Computed values

| formula | space group | case | method | result | experimental value |
|---|---|---|---|---|---|
| orthorhombic PdSn | - | - | DFT-PBEsol | density of states within about 0.4 eV of the Fermi level 0.263 states/eV per atom | - |
| ordered HgSe₀.₇₅S₀.₂₅ | Amm2 | at 1 GPa | DFT (r2SCAN) | volume 30 Å³/atom | - |
| Rh₂PtAl | P4/mmm | - | DFT (LDA) | theoretical band gap 0.0 eV | - |
| ordered Mg₀.₂₅Cd₀.₇₅Se | R3m | - | hybrid DFT (HSE06) | theoretical band gap 1.8 eV | - |
| Bi₂Te₂S | C2/m | - | HSE06+D3(BJ) | highest zone-centre vibration of the computed cell 208.4 cm⁻¹ | - |
| TiSe₂ | P4₂/mnm | - | HISS | volume 22 Å³/atom | TiSe2 (P-3m1): volume = 21.80 Å³/atom (diffraction) |
| Bi2Sn2O7 | C2/m | - | DFT-PBEsol | lowest optical phonon at the zone centre (negative if imaginary) 53.97 cm⁻¹; mean electronic relative permittivity 5.016; long-wavelength refractive index (mean over directions) 2.240 | - |
| Rb₄RuO₄ | C2/m | +3.38% shear strain between [100] and [010] | DFT (r2SCAN) | lowest optical phonon at the zone centre (negative if imaginary) 73.66 cm⁻¹ | - |